First-principles data

tetragonal Cs₂AuN₃ (P4/mbm) | r²SCAN+rVV10 | K<sub>0</sub> 18 GPa
Cs<sub>24</sub>Sn<sub>7</sub>Sb<sub>2</sub>Te<sub>23</sub> (P1) | HSEsol | net magnetization 0.00 μB per atom
Fe14Ru4IrGa4Te4 (P4/mmm) | r²SCAN | shear modulus G 47 GPa | E 122 GPa
TlLuO<sub>2</sub> (R-3m) | HSE | calculated direct gap E<sub>g</sub>^dir 2.15 eV | calculated E<sub>g</sub> (with SOC) 1.79 eV
W<sub>2</sub>N<sub>3</sub> (R-3m) | r²SCAN | formation enthalpy -0.12 eV/atom
MgFe<sub>2</sub>O<sub>4</sub> (P2/c) | r²SCAN | V/N 10.4 Å³/atom [observed: MgFe2O4 (P4122): volume = 9.98 Å³/atom (diffraction)]
LiCdAlF<sub>6</sub> (P-6c2) | r²SCAN+rVV10 | calculated band gap 5.98 eV
Pd<sub>18</sub>P<sub>23</sub>S<sub>13</sub> (P1) | r²SCAN | shear modulus G 30 GPa | E 77 GPa
BaSr<sub>3</sub>Be<sub>4</sub>F<sub>16</sub> (P-4) | a hybrid's calculation of manganese's light (HSE06 ΔSCF on r²SCAN+U's structure, scaled to measurement) | Mn²⁺ photoluminescence (PL) energy 2.6 eV
CoO<sub>2</sub> (R-3m) | r²SCAN+U+rVV10 | K<sub>0</sub> 81 GPa
CrSe2 (P-3m1) | r²SCAN | formation enthalpy -0.64 eV/atom
Mg6ZnAlSbTe7 (Pmn21) | HSE | calculated direct gap E<sub>g</sub>^dir 2.30 eV
Cu6Si (Cmcm) | r²SCAN | net magnetization 0.00 μB per atom
BaTeO<sub>2</sub>F<sub>4</sub> (P1) | r²SCAN | V/N 14.8 Å³/atom
AcGe<sub>3</sub> (P6<sub>3</sub>/mmc) | r²SCAN | crystal density 7.82 g/cm3 | E<sub>coh</sub> 4.24 eV/atom | Fermi-level density of states 0.413 per eV per atom
AgCd<sub>2</sub>AlS<sub>4</sub> (I-42m) | HSE | calculated direct gap E<sub>g</sub>^dir 2.50 eV | calculated E<sub>g</sub> (with SOC) 2.46 eV